Simulation summary

| Crystal | Space group | Case | expt. | Functional | Theoretical band gap [eV] |
|---|---|---|---|---|---|
| β-strontium cyanamide(11-20) surface | - | 3.9 Å film | - | N12-SX | 4.02 |
| bismuth indium selenide BiInSe3 | No. 62 | (100) surface, 14.7 Å film | BiInSe3 (alloy, R-3m): band gap = 0.85 eV (film, optical) | WC | 0.92 |